First-principles data

With PW91, we obtain for ZrSiO4 [Cmmm] a volume per atom of 10.5 Å³/atom. As measured, ZrSiO4 (I41/amd) has a volume of 10.94 Å³/atom (diffraction).